Within LDA, Au in Fm-3m is found to have a bulk modulus of 194 GPa. As measured, it has a bulk modulus of 167 GPa.

Within PBE0, Li₂SbNbO₆ in R3̄ is found to have a calculated band gap of 5.20 eV.

AlGaIn₂P₂As₂ in Pm ((010) in-plane biaxial strain of +3.6%, no out-of-plane cell relaxation) was studied in GGA-PBE, where its energy relative to the unstrained cell equals 27.53 meV/atom and its mean in-plane stress, positive in tension equals 4.522 GPa.

Within PET-MAD-S 1.6 (machine-learned potential), CuGaSTe in R3m (-2% uniaxial strain along [0001]) (remark: without LO-TO splitting) is found to have a top optical phonon of 390 cm⁻¹.

Ti₂Sb in I4/mmm was studied in GGA-PBE, where its density equals 6.331 g/cm³, its mean distance to the nearest neighbour equals 2.786 Å, its lattice constant a equals 3.920 Å, its lattice constant c equals 14.85 Å and its mean distance from the Ti site to its first shell of neighbours equals 2.811 Å.

α-Ti in P63/mmc (+2.25% uniaxial strain along [0001]) was studied in LDA, where its volume equals 16.3 Å³ per atom. Experimentally, unstrained Ti (P63/mmc) has a volume of 17.64 Å³/atom (diffraction).

Al4P3As in Amm2 was studied in GW (G₀W₀@PBEsol), where its calculated smallest direct gap equals 2.097 eV.

Within LDA, Al₂GaAs₃ in I4̄m2 ((001) in-plane biaxial strain of -1%) is found to have a calculated band gap of 0.95 eV.

AgNbZrLi in Pmm2 ((100) in-plane biaxial strain of +2%) was studied in r²SCAN, where its calculated band gap equals 0.00 eV.

Within revPBE, NiCoTiSi₃ in R3m ((0001) in-plane biaxial strain of -2%) is found to have a calculated band gap of 0.00 eV.

Within LDA, Cd₂AsI in P3m1 (+4.5% [0001]/[11̄00] shear strain) (remark: doubtful: the gap is so narrow that the bands may be crossed or inverted) is found to have a calculated smallest direct gap of 0.030 eV.

Within r²SCAN, Sn₂Cu₅Pd in Pm is found to have a lattice constant a of 4.774 Å, a lattice constant b of 4.386 Å, a lattice constant c of 5.506 Å, a density of 9.529 g/cm³, a mean distance to the nearest neighbour of 2.630 Å and a β of the conventional cell of 90.70 °.

Within PET-OMat-S (machine-learned potential), TiZr₂HfO₈ in C222 (uniaxial strain ε = -0.8% along [001]) is found to have a lowest optical phonon at the zone centre (negative if imaginary) of 97.49 cm⁻¹.

Within rev-vdW-DF2, ZrN (zirconium(III) nitride) in P6₃/mmc (uniaxial strain ε = -0.5% along [0001]) is found to have a volume of 12.1 Å³ per atom. Experiment gives unstrained ZrN (Fm-3m) a volume of 11.99 Å³/atom (diffraction).

Within PET-OMat-S+D3(BJ) (machine-learned potential), NbP (niobium monophosphide) in I4₁md (uniaxial strain ε = -1% along [001]) is found to have a volume of 15.5 Å³ per atom.

A 2D form of BiSc₂SbSe₄Te₂ (+1% in-plane biaxial strain) was studied in GGA-PBEsol, where its mean electron mass equals 0.16 electron masses.